Computed values

PBEsol gives aluminium tantalate [P-4m2, No. 115] an enthalpy of formation of -2.84 eV atom⁻¹.
MACE-MPA-0 (machine-learned potential) predicts that ReRu [P3m1] has an average volume per atom of 14.5 Å³/atom.
RPBE+U predicts that gamma-copper iodide [F-43m, No. 216] (-1% (111) biaxial strain) has an electron effective mass of 0.20 m_e. Experiment gives unstrained CuI (F-43m) an electron mass of 0.33 m_e (weighted average over directions).
PW91 gives ZnMgO2 [P3m1, No. 156] (at 16 GPa) a computed band gap of 1.55 eV. As measured, ZnMgO2 (alloy, P63mc) has a band gap of 4.5 eV (film).
HSE06@PBE gives a 2D form of calcium iodide an ionization energy of 7.27 eV.
rev-vdW-DF2 predicts that α-germanium monoselenide [Pnma, No. 62] has an average volume per atom of 23.4 Å³/atom. As measured, GeSe (Pnma) has a volume of 22.91 Å³/atom (diffraction).
LDA gives Al3Cu4 [C2/m, No. 12] (+1% (001) biaxial strain) a density of states within about 0.2 eV of the Fermi energy of 0.267 states/eV per atom.
PBEsol+D3(BJ) gives SnRbCsI6 [F-43m, No. 216] ([111] axis strained uniaxially by +1.5%) an average volume per atom of 39.5 Å³/atom.